{"formula": "CsCd4P2As", "sg": "P4/mmm", "xc": "optB88-vdW", "volume [Å³/atom]": 27.0}
{"formula": "tantalum tungsten oxide (TaWO4)", "sg": "P-42_1m, No. 113", "xc": "PBEsol", "volume [Å³/atom]": 11.4}
{"formula": "ordered ErP0.25Sb0.75", "sg": "Cmmm, No. 65", "xc": "PBEsol", "volume [Å³/atom]": 26.9}
{"formula": "Mg2ZnPb3Se3Te3", "sg": "P31m", "xc": "HISS", "volume [Å³/atom]": 30.8}
{"formula": "ordered In0.75Al0.25P0.75Sb0.25", "sg": "Cm, No. 8", "xc": "LDA", "volume [Å³/atom]": 25.5}
{"formula": "strontium magnesium gold germanide (SrMgAuGe2)", "sg": "I-4m2, No. 119", "xc": "PET-OMat-S (machine-learned potential)", "volume [Å³/atom]": 22.2}
{"formula": "indium bismuth telluride (InBi2Te)", "sg": "P-1, No. 2", "xc": "PET-OMat-S (machine-learned potential)", "volume [Å³/atom]": 35.0}
{"formula": "LaIr intermetallic", "sg": "Cmcm, No. 63", "xc": "r2SCAN+rVV10", "volume [Å³/atom]": 23.6}
{"formula": "ZrVAl2 intermetallic", "sg": "I4/mmm, No. 139", "xc": "PET-MAD-S 1.6 (machine-learned potential)", "volume [Å³/atom]": 16.8}
{"formula": "TiNiCuAl intermetallic", "sg": "F-43m, No. 216", "case": "pressure: 8 GPa", "xc": "PBEsol", "volume [Å³/atom]": 12.2}
{"formula": "ordered MoGe0.5Si1.5", "sg": "Amm2, No. 38", "xc": "r2SCAN+SOC", "volume [Å³/atom]": 13.8}
{"formula": "TlMgGaI2Br4", "sg": "C2", "xc": "LDA", "volume [Å³/atom]": 30.8}
{"formula": "Na8SF6", "sg": "R-3, No. 148", "xc": "PBEsol", "volume [Å³/atom]": 15.8}
{"formula": "YSc3Pd4", "sg": "P4/mmm", "xc": "PBEsol", "volume [Å³/atom]": 18.3}
{"formula": "ordered In0.25Ga0.25Al0.5P", "sg": "I-4, No. 82", "xc": "BLYP", "volume [Å³/atom]": 23.0}
{"formula": "zinc germanide (ZnGe)", "sg": "C2/m, No. 12", "xc": "PET-OMat-S (machine-learned potential)", "volume [Å³/atom]": 20.1}
{"formula": "Ga6Se5S", "sg": "P3m1", "case": "at 6 GPa", "xc": "r2SCAN+D3(BJ)", "volume [Å³/atom]": 21.2}
{"formula": "silver rhodium silicide (AgRh2Si)", "sg": "P4/mmm, No. 123", "xc": "optPBE-vdW", "volume [Å³/atom]": 14.6}
{"formula": "AgAuCuZn intermetallic", "sg": "Pmmm, No. 47", "xc": "rev-vdW-DF2", "volume [Å³/atom]": 15.1}
{"formula": "ZrScRh10", "sg": "C2/m", "case": "-2.25% uniaxial strain along [100]", "xc": "HISS", "volume [Å³/atom]": 14.3}
{"formula": "titanium gallium phosphide (Ti6Ga2P)", "sg": "P-62m, No. 189", "xc": "r2SCAN", "volume [Å³/atom]": 15.9}
{"formula": "calcium rhodium nickel germanide (Ca2RhNiGe2)", "sg": "P-4m2, No. 115", "xc": "PBEsol", "volume [Å³/atom]": 19.2}
{"formula": "barium zinc tungsten oxide (Ba2ZnWO6)", "sg": "Fm-3m, No. 225", "xc": "r2SCAN+SOC", "volume [Å³/atom]": 13.4, "experimental value": "volume = 13.37 Å³/atom (diffraction)"}
{"formula": "BaZrAs2O8", "sg": "C2/m, No. 12", "xc": "MACE-MPA-0 (machine-learned potential)", "volume [Å³/atom]": 17.0}
{"formula": "Bi2Si2O7", "sg": "C2/m, No. 12", "xc": "optB88-vdW", "volume [Å³/atom]": 14.3}
{"formula": "ordered LaRuGe0.5Si0.5", "sg": "P4mm, No. 99", "xc": "PET-OMAD-S (machine-learned potential)", "volume [Å³/atom]": 21.2}
{"formula": "tin gold antimonide (SnAu2Sb)", "sg": "Pm, No. 6", "xc": "rMS-RPBEl", "volume [Å³/atom]": 22.0}
{"formula": "yttrium nickel mercury germanide (YNiHgGe2)", "sg": "I-4m2, No. 119", "case": "biaxial ε_∥ = +1.5%, (001) plane", "xc": "HISS", "volume [Å³/atom]": 18.6}
{"formula": "CaO", "sg": "F-43m", "xc": "rigid-ion Morse (force field)", "volume [Å³/atom]": 18.6, "experimental value": "CaO (Fm-3m): volume = 13.92 Å³/atom (300 K, diffraction)"}
{"formula": "zircon-type LuPO4", "sg": "I4_1/amd, No. 141", "case": "pressure: 16 GPa", "xc": "optB88-vdW", "volume [Å³/atom]": 10.7, "experimental value": "LuPO4 (I41/amd) at ambient pressure: volume = 11.40 Å³/atom (diffraction)"}
{"formula": "zirconium titanium silver nitride (ZrTi2AgN)", "sg": "P4/mmm, No. 123", "case": "[110] axis strained uniaxially by -1%", "xc": "PBEsol", "volume [Å³/atom]": 14.9}
{"formula": "famatinite Cu3SbS4", "case": "[100] axis strained uniaxially by -2%", "xc": "r2SCAN", "volume [Å³/atom]": 19.3, "experimental value": "unstrained Cu3SbS4 (I-42m): volume = 19.55 Å³/atom (diffraction)"}